Calculated properties

Calculations on orthorhombic Bi4S4Br2ICl (Fmm2) with r2SCAN+D4+SOC yield a volume of 32 Å³ per atom.
With DFT (PBEsol), we obtain for L12 TiPd3 (+2% biaxial strain in the (001) plane) a volume of 15 Å³ per atom. As measured, unstrained TiPd3 (Pm-3m) has a volume of 13.94 Å³/atom (diffraction).
Calculations on tetragonal MoNiGa (I4mm) with r2SCAN meta-GGA yield a volume of 13 Å³ per atom.
Calculations on tetragonal CaIrAl4Si2 (P4/mmm) with r2SCAN-L yield a volume of 18 Å³ per atom.